Computed values

When the (11-20) surface of Cd2AsCl (P3m1) (8.9 Å film) is calculated with DFT-PBEsol, the mean distance to the nearest neighbour is 2.554 Å, the distance between the film's outermost nuclei is 7.783 Å and the shortest distance between two atoms is 2.505 Å. We ran optB88-vdW on CrO3 (Ama2) and found that its computed widest gap near the Fermi level is 1.953 eV and its computed gap between filled and empty levels is 1.953 eV. In the lab, CrO3 (Ama2) shows a band gap of 2.0 eV. When V(S)[0] (site 2 of 2) in Zn6S2Se3Te (Pm) (24-atom cell, from the pure elements) is calculated with PET-OMat-S (machine-learned potential), the defect formation energy is 3.45 eV. We ran HSE06@PBE on the CsKSnCl6 (110) surface (F-43m) (3.7 Å film) and found that its computed band gap is 4.31 eV. We ran DFT (r2SCAN) on In (Fm-3m) and found that its volume is 26.3 Å³ per atom. In the lab, In (I4/mmm) shows a volume of 26.02 Å³/atom (diffraction). When a freestanding sheet of HfPt3Se4Te4 (P3m1) (1 layer) is calculated with r2SCAN+D3(BJ), the energy of formation is -0.46 eV per atom. When O(i)[0] in barium titanium oxide (Pm) (under -1% of biaxial strain in the (001) plane, 30-atom cell) is calculated with B3LYP, the computed widest gap near the Fermi level is 3.635 eV and the computed gap between filled and empty levels is 3.635 eV. Measurements on undoped BaTiO3 (P4mm) find a band gap of 3.2 eV. We ran DFT (r2SCAN) on H(O) (next to 6 Mg) in Mg3ZnO4 (R-3m) (1 in 36) (remark: doubtful: it includes the strain energy of another functional's geometry) and found that its substitution energy is 7.37 eV. We ran DFT (r2SCAN) on V(Si)[0] (site 8 of 9) in GeSi9 (Cm) (30-atom cell) and found that its mean outward shift of the defect site's first shell of neighbours is -0.087 Å and its largest shift of a host atom is 0.120 Å. When Si3Ge2Sn (P3m1) is calculated with MACE-MPA-0 (machine-learned potential), the shear modulus (Hill average) is 32.09 GPa, the Young's modulus (Hill average) is 83.32 GPa, the elastic constant C11 is 115.1 GPa, the elastic constant C12 is 48.92 GPa, the elastic constant C13 is 41.86 GPa and the elastic constant C33 is 124.8 GPa. We ran DFT-PBEsol on Al(Ga) (site 3 of 4) in Ga6P5As (R3) (1 in 12) and found that its computed widest gap near the Fermi level is 1.170 eV and its computed gap between filled and empty levels is 1.170 eV. When Ag(Li) in LiNi2Tl (P63/mmc) (1 in 6) is calculated with DFT-PBEsol, the substitution energy is 0.74 eV.